With DFT-PBEsol, we obtain for InScZnO4 in R3m (remark: without LO-TO splitting) a top zone-centre optical mode of 625 cm^-1. Calculations on LuHgSn in F-43m, no. 216 with DFT-PBEsol (remark: without LO-TO splitting) yield a top zone-centre optical mode of 123 cm^-1. Calculations on skutterudite iridium triantimonide with SevenNet-0 (machine-learned potential) (remark: without LO-TO splitting) yield a top zone-centre optical mode of 177 cm^-1. With DFT-PBEsol, we obtain for B3 aluminum phosphide (-3% biaxial strain parallel to (110)) (remark: without LO-TO splitting) a top zone-centre optical mode of 458 cm^-1. Experiment gives unstrained AlP (zincblende, F-43m) a zone-centre TO phonon of 54.5 meV. With DFT-PBEsol, we obtain for GeSi3 in Imm2, no. 44 (+0.5% biaxial strain parallel to (010)) (remark: without LO-TO splitting) a top zone-centre optical mode of 487 cm^-1. In experiments on Si0.75Ge0.25 (diamond-type random alloy, Fd-3m), the highest zone-centre phonon is 502 cm⁻¹ (film, 300 K, Raman scattering). Calculations on rutile SnO2 in P42/mnm (-1.5% uniaxial strain along [001]) with DFT (LDA) (remark: without LO-TO splitting) yield a top zone-centre optical mode of 748 cm^-1. Experiment gives unstrained SnO2 (rutile, P42/mnm) a highest zone-centre phonon of 776 cm⁻¹ (single crystal, B2g, Raman). Calculations on orthorhombic BaI2 in Pnma (+1.5% uniaxial strain along [100]) with DFT-PBE (remark: without LO-TO splitting) yield a top zone-centre optical mode of 98 cm^-1. With MACE-MPA-0+D3(BJ) (machine-learned potential), we obtain for Al8P3As5 in P2, no. 3 (remark: without LO-TO splitting) a top zone-centre optical mode of 410 cm^-1. Calculations on HgMgSeTe in Pmm2 with PET-OMAD-S (machine-learned potential) (remark: without LO-TO splitting) yield a top zone-centre optical mode of 269 cm^-1. Calculations on SnSiO4 in Cmmm, no. 65 (biaxially strained by +1.5% in the (001) plane, cell otherwise fixed) with DFT-PBE (remark: without LO-TO splitting) yield a top zone-centre optical mode of 763 cm^-1. With Tersoff (force field), we obtain for SiGe in I-4m2, no. 119 (under uniaxial strain of +3% in the [110] direction) (remark: without LO-TO splitting) a top zone-centre optical mode of 501 cm^-1. In experiments on Si0.5Ge0.5 (diamond-type random alloy, Fd-3m), the highest zone-centre phonon is 490 cm⁻¹ (film, 300 K, Raman scattering). With DFT-PBEsol, we obtain for quartz-type BPO4 in P3121 (remark: without LO-TO splitting) a top zone-centre optical mode of 1260 cm^-1. Calculations on a sheet of TiSnSe4 (-0.75% biaxial strain in its plane) with PET-OMat-S (machine-learned potential) (remark: without LO-TO splitting) yield a top zone-centre optical mode of 272 cm^-1. With GFN1-xTB (tight binding), we obtain for a 2D slab of zirconium disulfide (ZrS2) (remark: without LO-TO splitting) a top zone-centre optical mode of 341 cm^-1. Calculations on K2TaNbO6 in P4/mmm, no. 123 (+1% biaxial strain parallel to (110)) with DFT-PBEsol (remark: without LO-TO splitting) yield a top zone-centre optical mode of 779 cm^-1. Calculations on PdAg3Co2Sn2 in Pm, no. 6 with PET-OMat-S (machine-learned potential) (remark: without LO-TO splitting) yield a top zone-centre optical mode of 191 cm^-1. Calculations on ScNiP in F-43m, no. 216 with DFT (LDA) (remark: without LO-TO splitting) yield a top zone-centre optical mode of 328 cm^-1. With DFT (LDA), we obtain for TiAl3N4 in P-43m, no. 215 (remark: without LO-TO splitting) a top zone-centre optical mode of 718 cm^-1. Calculations on ω-titanium (+1.6% biaxial strain parallel to (11-20)) with GFN1-xTB (tight binding) (remark: without LO-TO splitting) yield a top zone-centre optical mode of 279 cm^-1. Calculations on GaYN2 in P3m1, no. 156 with DFT-PBE (remark: without LO-TO splitting) yield a top zone-centre optical mode of 606 cm^-1. Calculations on Ga2TeSe in P-6m2 with SevenNet-0+D3(BJ) (machine-learned potential) (remark: without LO-TO splitting) yield a top zone-centre optical mode of 280 cm^-1. With DFT-PBEsol, we obtain for Mg3Hg3Se2Te4 in P3m1, no. 156 (remark: without LO-TO splitting) a top zone-centre optical mode of 280 cm^-1. With DFT-r2SCAN, we obtain for LuSc2N3 in Immm, no. 71 (under uniaxial strain of +2.4% in the [001] direction) (remark: without LO-TO splitting) a top zone-centre optical mode of 547 cm^-1. With DFT-PBE, we obtain for B2 TiRu (remark: without LO-TO splitting) a top zone-centre optical mode of 220 cm^-1. With DFT-r2SCAN, we obtain for L12 Pt3Sn in Pm-3m (-2.25% biaxial strain in the (110) plane) (remark: without LO-TO splitting) a top zone-centre optical mode of 184 cm^-1. Calculations on Ba2SnTiO6 in Pmm2, no. 25 (using the Pb2SnTiO6 cell parameters) with DFT-PBE (remark: without LO-TO splitting) yield a top zone-centre optical mode of 724 cm^-1. Calculations on MgZnO2 in Pmmn, no. 59 (+1% biaxial strain parallel to (010)) with DFT-PBEsol (remark: without LO-TO splitting) yield a top zone-centre optical mode of 512 cm^-1. Calculations on Cd5Mg3Te8 in Cm, no. 8 with PET-OMAD-S (machine-learned potential) (remark: without LO-TO splitting) yield a top zone-centre optical mode of 258 cm^-1. With SevenNet-0 (machine-learned potential), we obtain for NbRu in P4/mmm (+0.5% uniaxial strain along [110]) (remark: without LO-TO splitting) a top zone-centre optical mode of 51 cm^-1. With DFT (LDA), we obtain for Ga3Al in P4/mmm, no. 123 (remark: without LO-TO splitting) a top zone-centre optical mode of 229 cm^-1. With SevenNet-l3i5 (machine-learned potential), we obtain for CeBa2NbO6 in P4/mmm (remark: without LO-TO splitting) a top zone-centre optical mode of 587 cm^-1. Calculations on antifluorite Li2Te in Fm-3m with PBEsol+D3(BJ) (remark: without LO-TO splitting) yield a top zone-centre optical mode of 350 cm^-1.